{"formula": "Ni8Fe2Mn", "sg": "C2/m", "case": "uniaxial strain ∥ [100]: +3.6%, transverse dimensions constant", "xc": "PBEsol", "density of states N(E) averaged over approximately EF ± 0.4 eV [states/eV per atom]": 1.117, "spin polarisation in the vicinity of the Fermi level [%]": -38.80, "largest atomic spin magnetic moment [Bohr magnetons]": 3.211, "uniaxial stress (+ tensile, − compressive) [GPa]": 10.94}
{"formula": "GdBiSO2", "sg": "Cm", "xc": "HSE06", "largest atomic spin magnetic moment [Bohr magnetons]": 6.847}
{"formula": "ordered CoPSe0.75S0.25", "sg": "R3", "xc": "SCAN0", "calculated bandgap energy [eV]": 2.8}
{"formula": "Sr4GeTeSe4", "sg": "I4/m", "xc": "r2SCAN", "calculated minimum direct energy gap [eV]": 1.544}
{"formula": "Y2HgAl", "sg": "P4/mmm", "xc": "r2SCAN", "lowest zone-center optical phonon frequency (negative if imaginary) [cm⁻¹]": 81.16}
{"formula": "W8SiC3", "sg": "R-3m", "xc": "SevenNet-l3i5 (machine-learned potential)", "formation energy per atom [eV atom⁻¹]": 0.2}
{"formula": "CoMn2S2O4", "sg": "Cm", "xc": "HISS", "calculated bandgap energy [eV]": 0.0}
{"formula": "InSe", "sg": "C2/m", "case": "-1% [100] uniaxial strain", "xc": "rVV10", "remark": "doubtful: it relaxed to a cell whose proportions differ from the given one's by over 8%", "cell volume per atom [Å³ per atom]": 28}
{"formula": "Zr3GeO8", "sg": "I-42m", "xc": "PBEsol", "mh* (harmonic average over directions) [mₑ]": 1.886}
{"formula": "GaFe3N", "sg": "Cmcm", "case": "+1.5% biaxial strain parallel to (001)", "xc": "HSE06", "remark": "doubtful", "strain energy Es [meV atom⁻¹]": 1.285, "avg. in-plane stress (+ = tension) [GPa]": 1.557}
{"formula": "MgAgSc2", "sg": "Cmcm", "xc": "PET-OMat-S (machine-learned potential)", "remark": "without LO-TO splitting", "highest-frequency Γ mode without LO–TO splitting [cm⁻¹]": 273}
{"formula": "NiVGe", "sg": "I4/mmm", "xc": "LDA", "density of states N(E) averaged over approximately EF ± 0.2 eV [states/eV per atom]": 0.933}
{"formula": "RuCoSi4", "sg": "R-3m", "case": "at 10 GPa", "xc": "r2SCAN", "relative volume variation [%]": -4.586}
{"formula": "C4O2Se4", "sg": "P2_1/c", "case": "+0.75% biaxial strain parallel to (010)", "xc": "rVV10", "strain energy Es [meV atom⁻¹]": 0.310, "avg. in-plane stress (+ = tension) [GPa]": 0.342}
{"formula": "CdK2GeSe4", "sg": "I-4", "xc": "PET-MAD-S 1.6 (machine-learned potential)", "formation energy per atom [eV atom⁻¹]": -0.9}
{"formula": "NaAuTe2", "sg": "C2/m", "case": "-1% biaxial strain in the (001) plane", "xc": "PBEsol", "density of states N(E) averaged over approximately EF ± 0.2 eV [states/eV per atom]": 0.181, "mean magnitude of the group velocity on the Fermi surface [10⁵ m/s]": 8.542, "strain energy Es [meV atom⁻¹]": 1.144, "avg. in-plane stress (+ = tension) [GPa]": -0.556}
{"formula": "Cu4Zn2SiGeS8", "sg": "C2", "case": "+2% uniaxial strain along [010]", "xc": "HSE06", "longest center-to-vertex distance in the S coordination polyhedron [Å]": 2.366}
{"formula": "CBr2Se4", "sg": "Pna21", "case": "at 1 GPa", "xc": "rVV10", "cell volume per atom [Å³ per atom]": 26, "expt.": "CBr2Se4 (Pna21) at ambient pressure: volume 26.82 Å³/atom (diffraction)"}
{"formula": "FeLa2LiO6", "sg": "R-3", "case": "-1% biaxial strain parallel to (11-20)", "xc": "MACE-MPA-0 (machine-learned potential)", "remark": "not the ground state", "cell volume per atom [Å³ per atom]": 12}
{"formula": "chalcopyrite-type CuPN2", "case": "-2.4% [001] uniaxial strain", "xc": "DD-PBE0", "calculated bandgap energy [eV]": 3.2}
{"formula": "In3Cu2Ti3", "sg": "P-62m", "case": "-0.8% biaxial strain parallel to (0001)", "xc": "TM", "density of states N(E) averaged over approximately EF ± 0.2 eV [states/eV per atom]": 0.711, "spin polarisation in the vicinity of the Fermi level [%]": -42.28, "largest atomic spin magnetic moment [Bohr magnetons]": 0.184}
{"formula": "BaSrZrMnO6", "sg": "F-43m", "case": "spins 120° spiral", "xc": "HSE06", "largest atomic spin magnetic moment [Bohr magnetons]": 2.583, "energy relative to the ferromagnetically initialized state [meV per Mn atom]": -11.41}
{"formula": "HfZr2N2", "sg": "Immm", "xc": "PBEsol", "calculated bandgap energy [eV]": 0.0}
{"formula": "CaO6I2", "sg": "C2/c", "xc": "DD-r2SCANH", "calculated bandgap energy [eV]": 5.9}
{"formula": "C7H9N", "sg": "Fdd2", "case": "at 2 GPa", "xc": "DD-r2SCANH", "calculated minimum direct energy gap [eV]": 6.878}
{"formula": "SnAg2Se2Te", "sg": "Cmc2_1", "xc": "MACE-MPA-0 (machine-learned potential)", "bulk modulus [GPa]": 37}
{"formula": "SnNa2Br4", "sg": "Cmmm", "xc": "PBEsol", "me* [mₑ]": 0.53}
{"formula": "Cu5Ni6Rh", "sg": "Immm", "xc": "r2SCAN", "remark": "doubtful", "cell volume per atom [Å³ per atom]": 11}
{"formula": "Ga4CuMn5", "sg": "P4/mmm", "xc": "PET-OMat-S (machine-learned potential)", "elastic tensor component C11 [GPa]": 46.01, "elastic tensor component C12 [GPa]": 144.7, "elastic tensor component C13 [GPa]": 79.97, "elastic tensor component C33 [GPa]": 157.8, "elastic tensor component C44 [GPa]": 54.72}
{"formula": "ordered In0.5Ga0.5S0.5Se0.5", "sg": "R3m", "case": "-0.8% biaxial strain parallel to (0001)", "xc": "rVV10", "remark": "doubtful: the gap is so narrow that the bands may be inverted", "me* [mₑ]": 0.08}
{"formula": "Ta6O", "sg": "C2/m", "xc": "PBEsol", "bulk modulus [GPa]": 221}
{"formula": "Ti2FeIr2CuGa2", "sg": "P-4m2", "case": "-1.5% biaxial strain in the (001) plane", "xc": "BEEF-vdW", "remark": "doubtful", "cell volume per atom [Å³ per atom]": 14}